First-principles data

HSE06 gives Ba5Sb2OTe (space group P4/mmm) a formation enthalpy of -1.7 eV/atom. PBEsol predicts that chalcopyrite SnMgP2 has a VRH shear modulus G of 25.91 GPa, a Young's modulus (Voigt–Reuss–Hill average) of 68.04 GPa, a single-crystal elastic constant C11 of 83.39 GPa, a single-crystal elastic constant C12 of 48.53 GPa, a single-crystal elastic constant C13 of 50.58 GPa and a single-crystal elastic constant C33 of 80.13 GPa. r2SCAN gives WBa2O5 (space group C2/c) a formation enthalpy of -2.9 eV/atom. Experimentally, unstrained Mg2Si (Fm-3m) has a highest zone-centre phonon of 267 cm⁻¹ (at 300 K). r2SCAN predicts that Mg2Si (space group Fm-3m) (-1% biaxial strain in the (001) plane) (remark: without LO-TO splitting) has a highest-frequency Γ mode without LO–TO splitting of 295 cm^-1. r2SCAN gives TlZnAs3O6 (space group R3) a CBM effective mass of 0.74 m_0. rVV10 predicts that AlInTe3 (space group Cmc21) has a VRH shear modulus G of 8.44 GPa, a Young's modulus (Voigt–Reuss–Hill average) of 23.04 GPa and a ν (Hill average) of 0.364. HSE12 predicts that In4HgSb4S (space group R3m) (+2% uniaxial strain along [1-100]) has a calculated VBM–CBM gap of 0.4 eV. HSE06 predicts that Ca4AsSbO (space group I4mm) (+0.8% biaxial strain in the (100) plane) has a softest optical mode frequency at q = 0 (negative if unstable) of 88.35 cm^-1. PBEsol gives AlIn3As4 (space group R3m) (+0.8% uniaxial strain along [11-20]) (remark: without LO-TO splitting) a highest-frequency Γ mode without LO–TO splitting of 349 cm^-1. Measurements on MnO (Fm-3m) find a band gap of 3.6 eV. PBEsol gives MnO (space group Cmc21) (remark: doubtful: the gap is so narrow that the bands may be crossed or inverted) a calculated VBM–CBM gap of 0.1 eV. r2SCAN predicts that Al2AgLiTe4 (space group I-42m) has a volume per atom of 30 Å³ per atom. r2SCAN predicts that GaRh2Ba (space group R-3m) has a basal-plane ρe-ph at 300 K of 35.16 micro-ohm cm, a ρph(300 K) along c of 187.9 micro-ohm cm, an electron-phonon coupling strength λ of 0.867 and an electron mean free path λ (300 K) of 5.633 nm. HSE06 gives Zn3Cu2 (space group P-3m1) a calculated VBM–CBM gap of 0.0 eV. GFN1-xTB (tight binding) gives B5N3PAs (space group Imm2) (+2.25% shear strain between [001] and [100]) (remark: without LO-TO splitting) a highest-frequency Γ mode without LO–TO splitting of 987 cm^-1. HSE06 predicts that Ag2BaGeSSe3 (space group P1) (+2% uniaxial strain along [100]) has a maximum distance from S to its first-shell neighbors of 2.862 Å and an average lateral strain of -0.480 %. HSE06 gives Al4As3Sb (space group P3m1) (on the lattice of Ga4As3Sb) a calculated VBM–CBM gap of 1.3 eV. r2SCAN predicts that Ga4P3N (space group P63mc) has a calculated VBM–CBM gap of 0.8 eV. MACE-MPA-0 (machine-learned potential) gives Ba2Zn2SiPb (space group P-6m2) an incompressibility of 36 GPa. r2SCAN predicts that η-Sn4Au (space group Ccce) (-0.8% biaxial strain in the (001) plane) has a maximum distance from Au to its first-shell neighbors of 2.897 Å and an εzz (z normal to the (001) plane) of 0.617 %. PBEsol predicts that HfNbMo2C4 (space group Pmm2) has a Debye temperature from elastic constants of 637.9 K. optPBE-vdW gives Hf2TiGe6 (space group C222) a density of states within about 0.4 eV of the Fermi energy of 0.449 states/eV per atom. PBEsol gives Mn2Zr (space group I4/mmm) a softest optical mode frequency at q = 0 (negative if unstable) of 144.5 cm^-1. PBEsol predicts that SnAuPdAg3 (space group P1) has a formation enthalpy of -0.2 eV/atom. r2SCAN predicts that NiCu2SiO4 (space group P2/m) (+1.6% uniaxial strain along [001], other dimensions held) (remark: without LO-TO splitting) has a highest-frequency Γ mode without LO–TO splitting of 765 cm^-1. PBEsol gives Sn4Se3Te (space group Pmmm) a formation enthalpy of -0.4 eV/atom. r2SCAN predicts that ZnSiGeO5 (space group C2/c) has an average high-frequency dielectric constant of 3.394 and a n_avg (long-wavelength limit, mean over directions) of 1.842. PET-OMat-S (machine-learned potential) predicts that Nb3ZrC3 (space group R3m) (remark: doubtful: the cell is unstable against strain in DFT) has a single-crystal elastic constant C44 of 50.02 GPa, a ν (Hill average) of 0.328, a longitudinal sound speed in the polycrystalline material of 6.595 km/s, a polycrystalline transverse sound velocity of 3.337 km/s and a Debye temperature from elastic constants of 471.1 K. LDA gives SrGe2Br5Cl (space group Cm) (remark: doubtful: it includes the strain energy of another functional's geometry) a formation enthalpy of -1.4 eV/atom. r2SCAN gives Ta2TiSb (space group P42/mmc) a density of states within about 0.2 eV of the Fermi energy of 1.045 states/eV per atom. LDA predicts that RbAsTe2 (space group R3m) has a calculated min. direct gap of 1.136 eV. BEEF-vdW gives SnCd2Mg (space group P4/mmm) (on the lattice of MgAg2Sn) a density of states within about 0.2 eV of the Fermi energy of 0.371 states/eV per atom and an average Fermi velocity of 11.97 10⁵ m/s. r2SCAN predicts that MgSnN2 (space group I-42d) has a single-crystal elastic constant C33 of 185.3 GPa, a single-crystal elastic constant C44 of 103.9 GPa, a ν (Hill average) of 0.293, a longitudinal sound speed in the polycrystalline material of 6.601 km/s, a polycrystalline transverse sound velocity of 3.573 km/s and a Debye temperature from elastic constants of 493.3 K.